L10 CoNi, initial space group P4/mmm
functional: DFT-PBEsol
volume: 10 Å³/atom

fluorite-type F2Mg
functional: rVV10
Poisson's ratio (Hill average): 0.351
experiment: F2Mg (P42/mnm): Poisson's ratio 0.271 (polycrystal, 293 K, hot pressed)

AgAuIn4Yb2 (No. 38), +3% strain along [010], no Poisson relaxation
functional: DFT-HSE06
theoretical band gap: 0.0 eV

CGeZr2 MAX phase
functional: AM05
volume: 16 Å³/atom

GaIn3SeTe3 (No. 8)
functional: DFT (LDA)
remark: doubtful: it includes the strain energy of another functional's geometry
formation energy: -0.3 eV/atom

PbPt7 (No. 225), using the Pt7Ge cell parameters
functional: PET-OMAD-S (machine-learned potential)
shear modulus (Hill average): 68.69 GPa
Young's modulus (Hill average): 192.5 GPa
elastic constant C11: 376.0 GPa
elastic constant C12: 300.5 GPa
elastic constant C44: 102.5 GPa
Poisson's ratio (Hill average): 0.402

CdMgSTe (I-4m2), at 6 GPa
functional: PET-OMat-S (machine-learned potential)
volume: 22 Å³/atom

Ba3CoLa6Ru2 (No. 162)
functional: MACE-MPA-0 (machine-learned potential)
formation energy: -0.1 eV/atom

Co4Fe2GeSi3 (No. 25), ε_[001] = +2%, uniaxial
functional: TM
net magnetic moment: 0.5 μB/atom

Al2C3V5 (No. 166)
functional: DFT-PBEsol
volume: 11 Å³/atom

Ca2NCl (R-3m)
functional: DFT (LDA)
theoretical smallest direct gap: 2.221 eV

D022 Al3Nb (No. 139), (110)-plane biaxial strain: -2%
functional: LDA (VWN)
density of states within about 0.2 eV of the Fermi level: 0.158 states/eV per atom
mean Fermi velocity: 2.872 10⁵ m/s

alpha-F2Kr, under 1 GPa pressure
functional: rev-vdW-DF2
volume: 17 Å³/atom

As2CV2 (No. 166), (0001)-plane biaxial strain: +0.75%
functional: r2SCAN+D3(BJ)
lattice constant a: 2.991 Å
lattice constant c: 28.48 Å
density: 5.955 g/cm³
mean distance to the nearest neighbour: 2.257 Å
shortest distance from As to its first shell of neighbours: 2.579 Å
longest distance from As to its first shell of neighbours: 2.579 Å

Ba3O5Sn (No. 215)
functional: MACE-MPA-0 (machine-learned potential)
lowest optical phonon at the zone centre (negative if imaginary): 50.25 cm⁻¹

TaGe2 (I4/mmm)
functional: HISS
bulk modulus: 176 GPa

Mg4Pd3Zn (No. 166)
functional: DFT-r2SCAN
density: 6.231 g/cm³
mean distance to the nearest neighbour: 2.728 Å
lattice constant a: 4.486 Å
lattice constant c: 22.11 Å
mean distance from the Zn site to its 8 nearest neighbours: 2.778 Å

MgMoO6Te (No. 18), (001)-plane biaxial strain: +2%
functional: rev-vdW-DF2
volume: 14 Å³/atom
experiment: unstrained MgMoO6Te (P21212): volume 13.12 Å³/atom (296 K, diffraction)

AsB2In2N3 (No. 160)
functional: DFT-r2SCAN
density: 5.918 g/cm³
mean distance to the nearest neighbour: 1.790 Å
lattice constant a: 3.314 Å
lattice constant c: 32.58 Å
mean distance from the In site to its first shell of neighbours: 2.118 Å

Mo4NbNi (No. 65)
functional: SevenNet-0 (machine-learned potential)
lowest optical phonon at the zone centre (negative if imaginary): 76.98 cm⁻¹

Fe3Pb (No. 194)
functional: DFT-r2SCAN
density: 10.15 g/cm³
mean distance to the nearest neighbour: 2.550 Å
lattice constant a: 5.707 Å
lattice constant c: 4.349 Å
mean distance from the Pb site to its 12 nearest neighbours: 2.870 Å

C15 ZrCo2 (Fd-3m), +1.5% biaxial strain in the (001) plane, other dimensions held
functional: DFT-r2SCAN
density of states within about 0.2 eV of the Fermi level: 1.268 states/eV per atom
energy relative to the unstrained cell: 8.396 meV/atom
mean in-plane stress, positive in tension: 6.356 GPa

GaN2Ti3 (No. 194)
functional: DFT-PBEsol
density of states within about 0.4 eV of the Fermi level: 0.472 states/eV per atom
shear modulus (Hill average): 130.9 GPa
Young's modulus (Hill average): 321.0 GPa
elastic constant C11: 363.8 GPa
elastic constant C12: 88.82 GPa
elastic constant C13: 129.8 GPa

MgAg2SiTeSe3 (Cm)
functional: DFT-PBEsol
mean electron effective mass: 0.11 m_e